{"compound": "Mn₃Ru₃Ge₂", "space_group": "Amm2", "system": "on the lattice of Mn3Co3Ge2", "method": "PBE", "net spin moment [μB per atom]": 0.79}
{"compound": "fluorite-type nickel disilicide", "method": "PBE", "mean density of states in a window of roughly ±0.2 eV centred on EF [states/eV per atom]": 0.294, "avg. Fermi velocity vF [10⁵ m/s]": 6.626}
{"compound": "ZnO", "space_group": "P42/mnm", "system": "+2% biaxial strain in the (001) plane", "method": "PBEsol", "remark": "without LO-TO splitting", "highest-frequency Γ mode without LO–TO splitting [1/cm]": 569, "experiment": "unstrained ZnO (P63mc): highest zone-centre phonon 551.7 cm⁻¹ (single crystal, 10 K, inelastic neutron scattering)"}
{"compound": "VSi₅C₆", "space_group": "P3m1", "method": "r2SCAN", "remark": "doubtful: it includes the strain energy of another functional's geometry", "formation enthalpy [eV atom⁻¹]": -0.22}
{"compound": "BaSrBiCl", "space_group": "P4/mmm", "method": "BLYP", "K0 [GPa]": 23}
{"compound": "GeSc₄Te₇", "space_group": "P3̄m1", "method": "LDA", "electron band mass [m_e]": 0.60}
{"compound": "K₃ScF₂Cl₄", "space_group": "I4/mmm", "method": "r2SCAN", "atomic volume [Å3/atom]": 36.3}
{"compound": "KLaZr₂O₆", "space_group": "Pmma", "system": "+1.5% biaxial strain in the (001) plane", "method": "PBE", "atomic volume [Å3/atom]": 14.5}
{"compound": "ZnCdGaAl₃O₈", "space_group": "R3m", "system": "+0.75% biaxial strain in the (0001) plane", "method": "PBEsol", "ΔE vs. the undeformed cell [meV per atom]": 1.220, "average in-plane stress (tensile positive) [GPa]": 2.577}
{"compound": "Na₄MnN₂S", "space_group": "P4/mmm", "method": "MACE-MPA-0 (machine-learned potential)", "formation enthalpy [eV atom⁻¹]": -0.29}
{"compound": "YCrGe₃", "space_group": "P6₃/mmc", "method": "PET-OMat-S (machine-learned potential)", "K0 [GPa]": 109}
{"compound": "ordered Al₂S₁.₅Se₁.₅", "space_group": "P2/m", "method": "LDA", "formation enthalpy [eV atom⁻¹]": -1.04}
{"compound": "RuTi₂", "space_group": "Fm3̄m", "system": "on the lattice of CoTi2", "method": "PBEsol", "calculated VBM–CBM gap [eV]": 0.00}
{"compound": "NiHfO₃", "space_group": "R3̄", "method": "PBE", "mass density [g cm⁻³]": 8.273, "⟨dNN⟩ [Å]": 2.047, "length of lattice vector a [Å]": 5.331, "c-axis lattice parameter [Å]": 13.96, "average nearest-neighbor distance at the 6-coordinate Hf site [Å]": 2.104}
{"compound": "B2 BePd", "space_group": "Pm3̄m", "method": "PBEsol", "mass density [g cm⁻³]": 8.747, "⟨dNN⟩ [Å]": 2.423, "length of lattice vector a [Å]": 2.798, "average nearest-neighbor distance at the 8-coordinate Pd site [Å]": 2.423, "experiment": "density 8.54 g/cm³ (X-ray density), a = 2.81 Å (CsCl type)"}
{"compound": "Sr₂MgReS₆", "space_group": "I4/m", "method": "r2SCAN", "atomic volume [Å3/atom]": 21.7}
{"compound": "Pb₃ZrTi₂O₉", "space_group": "Pm", "system": "-0.8% uniaxial strain along [001]", "method": "PBE", "calculated minimum direct energy gap [eV]": 2.164}
{"compound": "indium(III) nitride", "space_group": "P6̄m2", "method": "PET-OMat-S (machine-learned potential)", "atomic volume [Å3/atom]": 13.6, "experiment": "InN (P63mc): volume 15.39 Å³/atom (diffraction)"}
{"compound": "In8Se5S3", "space_group": "Cm", "method": "PET-OMat-S+D3(BJ) (machine-learned potential)", "atomic volume [Å3/atom]": 28.3}
{"compound": "GeBi3SbTe7", "space_group": "P3m1", "system": "-2.25% biaxial strain in the (0001) plane", "method": "rVV10", "out-of-plane strain ε⊥ for the (0001) orientation [%]": 2.458}
{"compound": "CrVAs₂Cl₂", "space_group": "P6̄m2", "system": "+1% uniaxial strain along [11-20], other dimensions held", "method": "rev-vdW-DF2", "spin polarization near the Fermi level [%]": 27.63, "uniaxial stress (tension positive) [GPa]": 1.294}
{"compound": "ordered Ta₀.₅Nb₀.₅P", "space_group": "P1", "method": "revPBE", "remark": "doubtful: it includes the strain energy of another functional's geometry", "total-energy difference E − E(ordered C2) [meV per atom]": -0.252}
{"compound": "MgSO", "space_group": "R3m", "system": "+0.8% biaxial strain in the (0001) plane", "method": "CHGNet 0.3.0 (machine-learned potential)", "atomic volume [Å3/atom]": 14.4}
{"compound": "BiAlO₃", "space_group": "P6₃/mmc", "system": "on the lattice of YAlO3", "method": "revPBE", "calculated minimum direct energy gap [eV]": 1.694}
{"compound": "Ba3Ti2O7", "space_group": "Fmm2", "system": "+1% biaxial strain in the (001) plane", "method": "PBE", "electron band mass [m_e]": 0.89}
{"compound": "Ba2ZrSnO6", "space_group": "P4/mmm", "system": "+2.4% biaxial strain in the (001) plane", "method": "PBEsol", "remark": "without LO-TO splitting", "highest-frequency Γ mode without LO–TO splitting [1/cm]": 743}
{"compound": "GeZnO₂", "space_group": "Pmn2₁", "method": "MACE-MPA-0 (machine-learned potential)", "arithmetic mean of the Voigt and Reuss shear moduli [GPa]": 13.41, "isotropic Young's modulus in the Voigt–Reuss–Hill (VRH) scheme [GPa]": 33.06, "Poisson's ratio (Hill)": 0.233, "vL (polycrystal) [km s⁻¹]": 2.930, "transverse sound velocity vt of the polycrystalline aggregate [km s⁻¹]": 1.729, "θD^el [K]": 227.6}
{"compound": "tetragonal WO3", "space_group": "P4/ncc", "system": "at 8 GPa", "method": "PBEsol", "atomic volume [Å3/atom]": 12.5, "experiment": "WO3 (P4/ncc) at ambient pressure: volume 13.74 Å³/atom (diffraction)"}
{"compound": "Ti₄NbN₅", "space_group": "R3̄m", "system": "+1.6% uniaxial strain along [0001]", "method": "PBEsol", "atomic volume [Å3/atom]": 9.6}
{"compound": "face-centered cubic palladium", "method": "MEAM (force field)", "arithmetic mean of the Voigt and Reuss shear moduli [GPa]": 49.75, "isotropic Young's modulus in the Voigt–Reuss–Hill (VRH) scheme [GPa]": 137.6, "elastic stiffness coefficient c11 [GPa]": 234.7, "elastic stiffness coefficient c12 [GPa]": 176.8, "elastic stiffness coefficient c44 [GPa]": 71.52, "experiment": "shear modulus 46.15 GPa (cubic, 298 K), Young's modulus 121 GPa, C11 234 GPa, C12 176.1 GPa (0 K, adiabatic), C44 71.37 GPa (single crystal, 293 K, ultrasonic)"}
{"compound": "W3Mo5N8", "space_group": "Cm", "system": "+2% biaxial strain in the (001) plane, other dimensions held", "method": "PET-MAD-S 1.6 (machine-learned potential)", "ΔE vs. the undeformed cell [meV per atom]": 14.98, "average in-plane stress (tensile positive) [GPa]": 11.49}
{"compound": "TaNb₂Bi₃", "space_group": "Cm", "method": "PET-OMat-S+D3(BJ) (machine-learned potential)", "remark": "without LO-TO splitting", "highest-frequency Γ mode without LO–TO splitting [1/cm]": 215}